* hexagonal manganese telluride (P63/mmc, no. 194): DFT (PBEsol) (remark: not the ground state) density of states within about 0.2 eV of the Fermi level 0.994 states/eV per atom, mean Fermi velocity 3.417 10⁵ m/s, spin polarisation near the Fermi level -34.59 %, shear modulus (Hill average) 29.87 GPa, Young's modulus (Hill average) 73.30 GPa, elastic constant C11 85.34 GPa [measured: MnTe (F-43m): Young's modulus = 34 GPa (film, nanoindentation on the)]